According to PBE0@PBE, ordered Ga0.5Al0.5Sb (11-20) [P3m1, trigonal] (6.6 Å thick film) has a calculated band gap E_g of 1.61 eV. According to HSE06@PBE, the (100) surface of HgZn2Se3 [Imm2] (8.2 Å film) has a calculated band gap E_g of 2.22 eV. At the DFT-PBE level, SnGe2SiO8 [P2, monoclinic] shows a calculated band gap E_g of 1.82 eV. At the DFT-PBE level, a (11-20) film of CoNiGeSi3 (about 8 Å thick, with Pd for the outermost Co) shows a calculated band gap E_g of 0.00 eV. At the HSE06@PBE level, hexagonal sodium phosphide (remark: doubtful: the k-mesh, or the interpolation on it, may be too coarse) shows a calculated band gap E_g of 1.13 eV. At the HSE06@PBE level, an isolated sheet of Sn4SSe2Te [Pm, monoclinic] (1L) shows a calculated band gap E_g of 1.01 eV. At the DFT-r2SCAN level, anti-Ruddlesden–Popper Ca4Bi2O (100) (11.7 Å thick film) shows a calculated band gap E_g of 0.00 eV. At the DFT-PBE level, a (001) film of PbSe (about 9 Å thick) shows a calculated band gap E_g of 0.83 eV. At the GW (G₀W₀@PBE) level, vacancy-ordered double perovskite K2TiCl6 [Fm-3m] shows a calculated band gap E_g of 4.62 eV. According to HSE06@PBE, sodium lanthanum oxide (NaLaO2) [R-3m, rhombohedral] has a calculated band gap E_g of 5.51 eV. At the HSE06@PBE level, LiAsSe2 (110) [C2/m, monoclinic] (5.4 Å thick film) shows a calculated band gap E_g of 0.65 eV. Experimentally, bulk LiAsSe2 (Cc) has a band gap of 1.11 eV (powder). According to HSE06@PBE, cubic cesium lead bromide [Pm-3m, cubic] has a calculated band gap E_g of 2.16 eV. At the AM05 level, CoNiPt6Si8 [Cm, monoclinic] shows a calculated band gap E_g of 0.00 eV. At the WC level, BST50 (BaSrTi2O6) [Fm-3m, cubic] shows a calculated band gap E_g of 1.82 eV. In the lab, Ba0.5Sr0.5TiO3 (alloy, Pm-3m) shows an optical gap of 3.2 eV (film, spin-coated at 8000 rpm on Si(100), annealed 850 C, reflectance Tauc plot). According to DFT-r2SCAN, an isolated sheet of HfSeTe [P3m1, trigonal] (3-layer) has a calculated band gap E_g of 0.00 eV. According to DFT-HSE06, a slab cut parallel to the (110) plane of aluminum arsenide (AlAs) (≈8-Å-thick layer) has a calculated band gap E_g of 1.81 eV.